Computed values

Q: What does rev-vdW-DF2 give for orthorhombic InBSb2 (Pmma)?
A: The density of states within about 0.2 eV of the Fermi level is 0.317 states/eV per atom.

Task: estimate the AM05 result for trigonal Mn2AsCl (P3m1) (remark: not the ground state).
Answer: density of states within about 0.2 eV of the Fermi level 0.866 states/eV per atom, mean Fermi velocity 1.875 10⁵ m/s, spin polarisation near the Fermi level -67.41 % and largest spin moment on one atom 4.160 μB

Task: estimate the PBEsol result for hexagonal MoCrN2 (P6_3/mmc) (remark: doubtful).
Answer: density of states within about 0.2 eV of the Fermi level 0.619 states/eV per atom

Task: estimate the PBE result for hcp Y (P6_3/mmc).
Answer: density of states within about 0.2 eV of the Fermi level 1.935 states/eV per atom, mean Fermi velocity 2.886 10⁵ m/s, Drude plasma energy (mean over directions) 3.960 eV, Drude plasma energy (in the basal plane) 3.313 eV, Drude plasma energy (along c) 5.010 eV and resistivity times mean free path, ρλ (mean over directions) 10.38 10⁻¹⁶ Ω m²

Q: What does LAK give for tetragonal NbZrPb2O6 (P4/mmm) (at a pressure of 4 GPa)?
A: The density of states within about 0.2 eV of the Fermi level is 0.444 states/eV per atom.

Q: What does LDA give for rhombohedral TaSiC2 (R3m) (fixed TiSiC2 cell)?
A: The density of states within about 0.2 eV of the Fermi level is 0.364 states/eV per atom and the mean Fermi velocity is 3.963 10⁵ m/s.

Q: What does GFN1-xTB (tight binding) give for rhombohedral Si2CGe (R3m) (+4.5% biaxial strain in (0001), no Poisson relaxation)?
A: The density of states within about 0.2 eV of the Fermi level is 0.124 states/eV per atom, the energy relative to the unstrained cell is 43.17 meV/atom and the mean in-plane stress, positive in tension is 8.459 GPa.

Q: What does PBE give for trigonal Al2In (P-3m1)?
A: The density of states within about 0.2 eV of the Fermi level is 0.428 states/eV per atom, the mean Fermi velocity is 13.61 10⁵ m/s, the shear modulus (Hill average) is 6.15 GPa, the Young's modulus (Hill average) is 17.75 GPa, the elastic constant C11 is 77.52 GPa and the elastic constant C12 is 47.17 GPa.

Task: estimate the PBE result for orthorhombic V2O5 (Cmmm) (fixed Ta2O5 cell).
Answer: density of states within about 0.2 eV of the Fermi level 0.356 states/eV per atom

Task: estimate the LDA result for L21 Ni2MnSi.
Answer: density of states within about 0.2 eV of the Fermi level 0.701 states/eV per atom, mean Fermi velocity 3.722 10⁵ m/s, spin polarisation near the Fermi level -30.44 % and largest spin moment on one atom 2.914 μB

Q: What does PBEsol give for orthorhombic Al6Ru3Ti (Amm2) (at a pressure of 5 GPa)?
A: The density of states within about 0.2 eV of the Fermi level is 0.412 states/eV per atom.

Task: estimate the r2SCAN result for cubic AlRuMnTa (F-43m) (-1.5% biaxial strain in (001), no Poisson relaxation).
Answer: density of states within about 0.2 eV of the Fermi level 0.708 states/eV per atom, mean Fermi velocity 2.386 10⁵ m/s, spin polarisation near the Fermi level -94.41 % and largest spin moment on one atom 1.069 μB

Task: estimate the PBEsol result for ZrTaMn (Imma) (-2% biaxial strain in the (010) plane).
Answer: density of states within about 0.2 eV of the Fermi level 0.779 states/eV per atom

Task: estimate the vdW-DF-cx result for trigonal Al3Cu2 (P-3m1) (fixed Pd2Al3 cell).
Answer: density of states within about 0.2 eV of the Fermi level 0.322 states/eV per atom

Q: What does rev-vdW-DF2 give for rock-salt ZrN (Fm-3m)?
A: The density of states within about 0.2 eV of the Fermi level is 0.339 states/eV per atom and the mean Fermi velocity is 10.05 10⁵ m/s.

Q: What does PBEsol give for cubic GaSc3C (Pm-3m) (fixed Sc3SnC cell) (remark: doubtful)?
A: The density of states within about 0.2 eV of the Fermi level is 0.172 states/eV per atom.

Task: estimate the LDA+SOC result for HfNb2C2Si (P3m1).
Answer: density of states within about 0.2 eV of the Fermi level 0.448 states/eV per atom

Task: estimate the PBEsol result for HfZrTiN3 (I4mm).
Answer: density of states within about 0.2 eV of the Fermi level 0.349 states/eV per atom

Q: What does PBE give for orthorhombic Ti4HfC2N3 (Imm2) (+2% (001) biaxial strain)?
A: The density of states within about 0.2 eV of the Fermi level is 0.334 states/eV per atom, the energy relative to the unstrained cell is 14.19 meV/atom and the mean in-plane stress, positive in tension is 10.86 GPa.

Q: What does r2SCAN give for fluorite-type Sn2Pt (Fm-3m) (-2.4% biaxial strain in (001), no Poisson relaxation)?
A: The density of states within about 0.2 eV of the Fermi level is 0.281 states/eV per atom and the mean Fermi velocity is 9.637 10⁵ m/s.

Q: What does PW91 give for trigonal NiPtCo (P3m1)?
A: The density of states within about 0.2 eV of the Fermi level is 1.141 states/eV per atom, the mean Fermi velocity is 3.365 10⁵ m/s, the spin polarisation near the Fermi level is -70.16 % and the largest spin moment on one atom is 1.819 μB.

Task: estimate the LDA result for PdSiAs (F-43m).
Answer: density of states within about 0.2 eV of the Fermi level 0.523 states/eV per atom and mean Fermi velocity 6.885 10⁵ m/s

Task: estimate the SCAN result for orthorhombic GaIn3NSb3 (Pmm2).
Answer: density of states within about 0.2 eV of the Fermi level 0.179 states/eV per atom

Q: What does PBEsol give for hexagonal InAg2 (P6_3/mmc)?
A: The density of states within about 0.2 eV of the Fermi level is 0.228 states/eV per atom.

Q: What does PBE give for rhombohedral ordered CdS0.5Se0.5 (R-3m) (fixed Sn2SSe cell) (remark: doubtful)?
A: The density of states within about 0.2 eV of the Fermi level is 0.131 states/eV per atom.

Measurements on Ni (Fm-3m) find an ordered moment of 0.62 μB (for Ni, neutron scattering).
Task: estimate the AM05 result for Ni (Fm-3m).
Answer: density of states within about 0.2 eV of the Fermi level 1.663 states/eV per atom, mean Fermi velocity 2.857 10⁵ m/s, spin polarisation near the Fermi level -79.21 % and largest spin moment on one atom 0.644 μB

Q: What does WC give for TaSi2 (Cmcm)?
A: The density of states within about 0.2 eV of the Fermi level is 0.418 states/eV per atom.

Q: What does PBEsol+U give for ScPb2VO6 (P4/mmm) (remark: doubtful)?
A: The density of states within about 0.2 eV of the Fermi level is 0.028 states/eV per atom.

Task: estimate the PBE result for fcc Ca (Fm-3m) (-1% uniaxial strain along [001]).
Answer: density of states within about 0.2 eV of the Fermi level 1.307 states/eV per atom, energy relative to the unstrained cell 0.105 meV/atom and uniaxial stress, positive in tension -0.072 GPa

Task: estimate the r2SCAN result for tetragonal AuTlSe (P4/mmm) (at a pressure of 15 GPa).
Answer: density of states within about 0.2 eV of the Fermi level 0.357 states/eV per atom

Task: estimate the r2SCAN result for a sheet of Hf3S2Se2Te2 (+0.5% biaxial strain in its plane) (remark: doubtful).
Answer: density of states within about 0.2 eV of the Fermi level 0.087 states/eV per atom

Task: estimate the PBE result for tetragonal TaTiO4 (I-4m2) (-1% [100] uniaxial strain).
Answer: density of states within about 0.2 eV of the Fermi level 0.646 states/eV per atom, spin polarisation near the Fermi level 88.01 %, largest spin moment on one atom 0.663 μB, energy relative to the unstrained cell -0.281 meV/atom and uniaxial stress, positive in tension -0.848 GPa